Simulation summary

| Formula | Symmetry | Case | Functional | Remark | Result | lab value |
|---|---|---|---|---|---|---|
| Hf2ZrTi2N5 | R3m | -1.5% biaxial strain in the (0001) plane | LDA | - | strain normal to the (0001) plane 1.269 % | - |
| BrGeI2Rb | #8 | - | MACE-MPA-0 (machine-learned potential) | - | shear modulus (Hill average) 4.76 GPa; Young's modulus (Hill average) 12.50 GPa; Poisson's ratio (Hill average) 0.312; longitudinal speed of sound in a polycrystal 2.173 km/s; transverse speed of sound in a polycrystal 1.135 km/s; elastic Debye temperature 106.9 K | - |
| ordered Si2.5Ge0.5N4 | #9 | - | GGA-PBEsol | - | computed band gap 4.17 eV | - |
| gamma-CuI | #216 | - | GW (G₀W₀@PBE) | - | computed band gap 1.72 eV | band gap = 2.94 eV (300 K, direct) |
| ordered Ba0.5Ca0.5TiO3 | #38 | -0.5% biaxial strain in the (001) plane | PET-MAD-S 1.6 (machine-learned potential) | - | energy relative to the unstrained cell 0.672 meV/atom; mean in-plane stress, positive in tension -1.779 GPa | - |
| TaNb3N4 | C2 | C2 order with 38% unlike pairs | SCAN | doubtful: it includes the strain energy of another functional's geometry | energy relative to the C2 order with 50% unlike pairs -0.664 meV/atom | - |
| Cd2SSe | P3m1 | -2.4% biaxial strain in the (0001) plane | Stillinger-Weber (force field) | - | energy relative to the unstrained cell 12.27 meV/atom; mean in-plane stress, positive in tension -3.223 GPa | - |
| AlN | F-43m | - | GGA-PBE | - | mean electron mass 0.37 electron masses | - |
| CoNiSb6 | #12 | -1% biaxial strain in the (001) plane | PET-OMat-S (machine-learned potential) | - | volume 23.8 Å³ per atom | - |
| AuH4La | #65 | at 4.5 GPa | GGA-PBEsol | - | computed band gap 0.00 eV | - |
| Ag5LiSn2 | #6 | - | PET-MAD-S 1.6 (machine-learned potential) | - | shear modulus (Hill average) 22.86 GPa; Young's modulus (Hill average) 61.65 GPa | - |
| LaLuAl2O6 | R3 | +0.5% biaxial strain in the (0001) plane | CHGNet 0.3.0 (machine-learned potential) | - | energy relative to the unstrained cell 0.632 meV/atom; mean in-plane stress, positive in tension 1.888 GPa | - |
| FePtPdNi | Pmmm | +1% uniaxial strain along [001] | GGA-PBE | - | lattice constant a 3.668 Å; lattice constant b 3.835 Å; lattice constant c 3.904 Å; density 12.58 g/cm³; mean distance to the nearest neighbour 2.653 Å; shortest distance from Pd to its first shell of neighbours 2.653 Å | - |
| SiSbAsO7 | P63 | - | HSE06@PBE | - | computed smallest direct gap 3.876 eV | - |
| MgZnO2 | C2/m | +3% uniaxial strain along [010], other dimensions held | r²SCAN | - | lowest optical phonon at the zone centre (negative if imaginary) 118.8 cm⁻¹; mean electronic relative permittivity 3.880; long-wavelength refractive index (mean over directions) 1.970 | - |
| monoclinic AlNbO4 | - | - | GGA-PBEsol | - | computed smallest direct gap 3.835 eV | - |
| SeTeW | #186 | +2% uniaxial strain along [11-20], other dimensions held | PBE+D3(BJ) | without LO-TO splitting | top optical phonon 277 cm⁻¹ | - |
| α-Si3N4 | P31c | - | GGA-PBE | - | computed band gap 4.66 eV | optical gap = 5.6 eV (powder, diffuse reflectance edge) |
| NbO4V | #65 | -3% uniaxial strain along [100] | GGA-PBEsol | - | lattice constant a 6.371 Å; lattice constant b 6.623 Å; lattice constant c 3.017 Å; density 5.422 g/cm³; mean distance to the nearest neighbour 1.959 Å; shortest distance from O to its first shell of neighbours 1.946 Å | - |
| ordered Na0.5Li0.5MnO2 | #3 | -3% uniaxial strain along [001] | HSEsol | - | largest spin moment on one atom 3.706 μB | - |
| cubic O3SrTi | - | - | GGA-PBEsol | - | lowest optical phonon at the zone centre (negative if imaginary) -69.96 cm⁻¹; mean electronic relative permittivity 6.378 | electronic permittivity = 6.1 (from refractive index squared) |
| rutile GeO2 | #136 | started as Pnnm | GW (G₀W₀@PBE) | - | computed band gap 3.26 eV | band gap = 4.68 eV (rutile, 10 K, optical absorption) |
| ordered Si0.5Sn0.5 | #15 | +1% biaxial strain in the (001) plane, other dimensions held | GGA-PBE | without LO-TO splitting | top optical phonon 445 cm⁻¹ | - |
| AuInPdPt | #25 | +1% biaxial strain in the (001) plane | PET-OMat-S (machine-learned potential) | - | energy relative to the unstrained cell 2.022 meV/atom; mean in-plane stress, positive in tension 1.887 GPa | - |